HgMgS₃Zn (P3m1, No. 156), silver-on-mercury substitution (site 2 of 2), 1 out of 6 by DFT (LDA) (remark: doubtful: the moment doesn't fit the electron count, so bands are partly filled on this k-mesh) → computed max. energy gap near EF 0.650 eV, computed E_gap (HOMO-LUMO) 0.000 eV
Cs₂PtSSe (Imm2, No. 44), rubidium-on-cesium substitution, with 25% rubidium by v2-sregTM → computed max. energy gap near EF 1.236 eV, computed E_gap (HOMO-LUMO) 1.236 eV
rhombohedral AlLaO₃, palladium-on-aluminum substitution, 1 out of 8 by RS-DDH (remark: doubtful: the run may have ended in a false, metastable or unconverged electronic or spin state) → computed max. energy gap near EF 2.409 eV, computed E_gap (HOMO-LUMO) 0.000 eV, maximum local spin moment 0.710 μB [measured: undoped AlLaO3 (R-3c): band gap = 5.6 eV (single crystal, optical measurement)]
Mg2PN3 (Cmc21), Sb substituting for Mg, 6.25% Sb by DFT (r2SCAN) → computed max. energy gap near EF 0.938 eV, computed E_gap (HOMO-LUMO) 0.938 eV [measured: undoped Mg2PN3 (Cmc21): band gap = 5.0 eV (powder, diffuse reflectance)]
Hf₃O₈V (C2/m, No. 12), neutral missing oxygen atom (site 1 of 3), 36-atom host supercell by r²SCAN+rVV10 → computed max. energy gap near EF 1.512 eV, computed E_gap (HOMO-LUMO) 0.000 eV
perovskite O₃ScY, lanthanum-on-scandium substitution, with 12.5% lanthanum by hybrid DFT (HSE06) → computed max. energy gap near EF 5.918 eV, computed E_gap (HOMO-LUMO) 5.918 eV [measured: O3ScY (amorphous): band gap = 6.0 eV (film)]
AlInP₂ (Cm, No. 8) by hybrid DFT (HSE06) → computed max. energy gap near EF 2.264 eV, computed E_gap (HOMO-LUMO) 2.264 eV [measured: Al0.5In0.5P (alloy, F-43m): smallest direct gap = 2.61 eV (film, 6e+17 carriers per cm³, p-type cladding layer in laser structure, photoreflectance)]
STe₃Zn₄ (Amm2, No. 38), neutral tellurium self-interstitial, 32-atom host supercell by hybrid DFT (HSE06) → computed max. energy gap near EF 1.893 eV, computed E_gap (HOMO-LUMO) 1.893 eV
hexagonal GaN by hybrid DFT (HSE06) → computed max. energy gap near EF 3.205 eV, computed E_gap (HOMO-LUMO) 3.205 eV [measured: band gap = 3.4 eV (bulk)]
F₆LiRu (P312, No. 149), neutral fluorine self-interstitial, 24-atom host supercell by HSEsol → computed max. energy gap near EF 2.485 eV, computed E_gap (HOMO-LUMO) 2.485 eV, total magnetic moment per cell 8 μB, maximum local spin moment 2.257 μB
hexagonal Ga₂S₃ by DFT (LDA) → computed max. energy gap near EF 1.619 eV, computed E_gap (HOMO-LUMO) 1.619 eV [measured: Ga2S3 (α): band gap = 3.42 eV (77 K, transmission and reflectivity)]
GaIn₃S₂Se₂ (P3m1, No. 156), neutral missing indium atom (site 5 of 6), 48-atom host supercell by HSE06+D3(BJ) (remark: doubtful) → computed max. energy gap near EF 0.987 eV, total magnetic moment per cell 0.500 μB, maximum local spin moment 0.054 μB